Simulation summary

Compound; Symmetry; Theory; Remark; net magnetic moment μ [μB per atom]; observed
CoB; Pnma; BEEF-vdW; -; 0.00; -
europium iron garnet (Eu3Fe5O12); -; revPBE; -; 1.15; saturation moment per atom 0.138 μB (garnet, 0 K)
L12 FePd3; -; vdW-DF3-opt2; -; 1.07; saturation moment per atom 1.1 μB (Cu3Au type, atomically ordered, low temperature)
AgSe2Tl; P-31m, #162; PBEsol; -; 0.00; -
Rh2Sm; Fd-3m, #227; SCAN; 4f moments left out; 0.00; saturation moment per atom 0.177 μB (cubic Laves)
θ-CFe3; -; r2SCAN; -; 1.75; saturation moment per atom 1.2 μB (cementite, 291 K, average per Fe atom at 18 C)
Cu4O3; I4_1/amd, #141; RPBE; in its own antiferromagnetic order; 0.00; -
B2Ni3O6 kotoite; -; revPBE+D3; "D3 may have made this false; in its own antiferromagnetic order"; 0.00; -
half-Heusler IrMnSn; -; HSE06; in its own antiferromagnetic order; 0.00; -
pyrite-type CoSe2; -; PBE; -; 0.29; -
Ge3V5; I4/mcm, #140; r2SCAN+rVV10; in its own antiferromagnetic order; 0.00; -
CoPt3; Pm-3m; revTPSS; -; 0.70; saturation moment per atom 0.7 μB
B2CNi2Y; I4/mmm, #139; B3LYP; -; 0.00; -
Cl2MoO; C2/m, #12; r2SCAN0; in its own antiferromagnetic order; 0.00; -
A-type Ce2O3; -; MS2; in its own antiferromagnetic order; 0.00; -
orthorhombic BCr; -; PBE0; -; 0.04; -
MnNi; P4/mmm; LDA; in its own antiferromagnetic order; 0.00; -
CrO3Sm; Pnma, #62; r2SCAN+D3; "in its own antiferromagnetic order; 4f moments left out"; 0.00; -
D022 VNi3; I4/mmm; PBEsol; -; 0.00; -
Heusler MnNi2Sn; -; optB86b-vdW; -; 1.00; saturation moment per atom 1.012 μB (saturation magnetisation)
hexagonal Fe2P; -; vdW-DF-cx; in its own antiferromagnetic order; 0.00; net moment 0.98 μB/atom (by magnetisation measurements, on a single crystal)
C15b Ni5Zr; -; PBE0; -; 0.33; -
Mo2S3; P21/m; PBE; -; 0.00; -
C14 Mn2Sc; P6_3/mmc, #194; BLYP; in its own antiferromagnetic order; 0.00; -
K2Mn(SO4)2·2H2O; P-1, #2; SCAN; in its own antiferromagnetic order; 0.00; -
anti-CdCl2-type CY2; -; HSE06; -; 0.06; -
perovskite MnO3Tb; -; SCAN; "in its own antiferromagnetic order; 4f moments left out"; 0.00; -
cubic Laves phase HfV2; -; PBE+D3; -; 0.00; -
IrNa2O3; C2/m, #12; r2SCAN0; -; 0.17; -
BaMn2P2; I4/mmm, #139; vdW-DF2; in its own antiferromagnetic order; 0.00; -
B20 FeGe; -; optB88-vdW; -; 0.52; saturation moment per atom 0.5 μB (B20, bulk, field-saturated helimagnet)
Cl2Cr; Pnnm, #58; r2SCAN+rVV10; in its own antiferromagnetic order; 0.00; -